Calculated properties

With GGA-PBE, we obtain for Nb substituting for Zr (site 1 of 2) in HfZr3O8 (space group P-4m2) (1 in 12) (remark: doubtful) a largest local magnetic moment (spin contribution) of 0.447 Bohr magnetons.
With r²SCAN, we obtain for hexagonal GdCl₃ a largest local magnetic moment (spin contribution) of 6.766 Bohr magnetons.
Calculations on the N_S defect (site 1 of 3) in PtSn₂S₆ (space group P3̄m1) (1 in 24) with LDA yield a largest local magnetic moment (spin contribution) of 0.277 Bohr magnetons.
Calculations on a two-dimensional structure of CdCl2-type CoCl₂ (space group R3̄m) (1 layer) with rVV10 yield a largest local magnetic moment (spin contribution) of 2.508 Bohr magnetons.
Calculations on the V_Ga× defect in wurtzite-derived β-GaCuO₂ (32-atom cell) with GGA-PBEsol yield a largest local magnetic moment (spin contribution) of 0.341 Bohr magnetons.
Calculations on the V_Ge× defect in spinel Mg₂GeO₄ (28-atom cell) with LDA (remark: doubtful: the cell, or its vacuum, may be too small for this result) yield a largest local magnetic moment (spin contribution) of 0.745 Bohr magnetons.
With GGA-PBE, we obtain for the N_O defect (site 6 of 8) in ordered Mg₀.₅Zn₀.₅O (space group Pm) (12.5% N) (remark: doubtful) a largest local magnetic moment (spin contribution) of 0.535 Bohr magnetons.
Calculations on PtCoCu6 (space group P4/mmm) with revPBE yield a largest local magnetic moment (spin contribution) of 1.560 Bohr magnetons.
Measurements on V2O3 (R-3c) find an ordered moment of 1.2 μB (for V). Calculations on karelianite (V₂O₃) with GGA-PBE yield a largest local magnetic moment (spin contribution) of 1.200 Bohr magnetons.
With GGA-PBE, we obtain for a MnEuO₂(112̄0) slab (space group R3̄m) (3.4 Å film) (remark: not the ground state) a largest local magnetic moment (spin contribution) of 6.547 Bohr magnetons.
Measurements on LiCoF4 (P21/c) find an ordered moment of 3.62 μB (for Co, at 2 K, by neutron diffraction, on a powder). Calculations on LiCoF4 (space group P21/c) with r2SCAN+rVV10 (remark: not the ground state) yield a largest local magnetic moment (spin contribution) of 3.062 Bohr magnetons.
In the lab, CrCl3 (R-3) shows an ordered moment of 2.86 μB (single crystal, for Cr, 5.5 K, single-crystal neutron diffraction). With HSE, we obtain for rhombohedral CrCl₃ (space group R3̄) a largest local magnetic moment (spin contribution) of 2.759 Bohr magnetons.
Calculations on CsRbKCrF6 (space group F-43m) with r²SCAN yield a largest local magnetic moment (spin contribution) of 2.846 Bohr magnetons.
Experiment gives Cr2MnS4 (Fd-3m) an ordered moment of 4.7 μB (powder, for Mn, 4.2 K, neutron diffraction). Calculations on Cr₂MnS₄ (space group I4₁/amd) with r²SCAN yield a largest local magnetic moment (spin contribution) of 4.276 Bohr magnetons.
With revPBE+D3, we obtain for the V_Al× defect in ordered Ga₀.₅Al₀.₅N (space group P3m1) (36-atom cell) a largest local magnetic moment (spin contribution) of 0.241 Bohr magnetons.
Calculations on a VTiO₄(010) slab (space group Cmmm) (6.5 Å film) with GGA-PBE yield a largest local magnetic moment (spin contribution) of 1.111 Bohr magnetons.
With r²SCAN, we obtain for YSm (space group P6̄m2) a largest local magnetic moment (spin contribution) of 6.120 Bohr magnetons.
Calculations on scacchite (MnCl₂) with LDA (remark: not the ground state) yield a largest local magnetic moment (spin contribution) of 4.325 Bohr magnetons.
With r2SCAN+D4, we obtain for the Se_Ga× defect (site 2 of 2) in defect chalcopyrite Ga₂HgSe₄ (35-atom cell) (remark: doubtful: the result may have an error that comes from the set-up or the analysis) a largest local magnetic moment (spin contribution) of 0.243 Bohr magnetons.
Calculations on the V_I× defect (next to 1 Hf) in ZrHfCs₄I₁₂ (space group R3̄m) (36-atom cell) with GGA-PBEsol yield a largest local magnetic moment (spin contribution) of 0.210 Bohr magnetons.
Calculations on a neutral Na vacancy (site 1 of 2) in Na2NiTiO4 (space group P2/m) (32-atom cell) with vdW-DF-C09 (remark: doubtful: the cell's symmetry or starting geometry may have kept it from a lower structure) yield a largest local magnetic moment (spin contribution) of 1.455 Bohr magnetons.
Calculations on the Co_Ag defect in AgRbO (space group I4/mmm) (1 in 12) with LDA yield a largest local magnetic moment (spin contribution) of 1.758 Bohr magnetons.
Calculations on CrVO3 (space group R32) with PW91 yield a largest local magnetic moment (spin contribution) of 2.500 Bohr magnetons.
Calculations on the Cs_Ba defect in RuZrBa₂O₆ (space group P4/mmm) (1 in 8) with HSEsol yield a largest local magnetic moment (spin contribution) of 1.283 Bohr magnetons.
Calculations on the (001) surface of NiNbO4 (space group P2/c) (9.9 Å film) with GGA-PBEsol yield a largest local magnetic moment (spin contribution) of 0.711 Bohr magnetons.
With r²SCAN, we obtain for Co₂FeBe (space group Fm3̄m) a largest local magnetic moment (spin contribution) of 2.671 Bohr magnetons.
Experiment gives FePS3 (C2/m) an ordered moment of 4.52 μB (monoclinic layered, single crystal, for Fe, 2 K, single-crystal neutron diffraction). Calculations on FePS₃ (space group C2/m) with LDA yield a largest local magnetic moment (spin contribution) of 2.962 Bohr magnetons.
Calculations on the V_Sb× defect in ScGe₂SbTe₅ (space group P3m1) (36-atom cell) with r2SCAN+rVV10 yield a largest local magnetic moment (spin contribution) of 0.076 Bohr magnetons.
Calculations on the C_N defect (next to 4 Al) in ordered In₀.₅Al₀.₅N (space group P3m1) (6.25% C) with LDA yield a largest local magnetic moment (spin contribution) of 0.484 Bohr magnetons.
With GGA-PBEsol, we obtain for Zn₄Mg₁₂Te₁₅I (space group R3m) (remark: doubtful) a largest local magnetic moment (spin contribution) of 0.001 Bohr magnetons.
Calculations on Hf3VO8 (space group C2/m) with GGA-PBEsol yield a largest local magnetic moment (spin contribution) of 0.804 Bohr magnetons.
Calculations on the V_H× defect in monoclinic NaOH (24-atom cell) with GGA-PBEsol (remark: doubtful) yield a largest local magnetic moment (spin contribution) of 0.704 Bohr magnetons.